[DFT (LDA)] In3GaP4 (Amm2): calculated band gap = 0.48 eV; vs experiment: In0.75Ga0.25P (P63mc): band gap 1.6 eV (nanostructure, 10 K, photoluminescence assigned to band-to-band emission)
[DFT-PBE] AuBiSbCl (R3m), P = 1 GPa: lattice constant a = 4.197 Å, lattice constant c = 26.21 Å, density = 7.015 g/cm³, mean distance to the nearest neighbour = 2.694 Å, mean distance from the Au site to its 4 nearest neighbours = 2.664 Å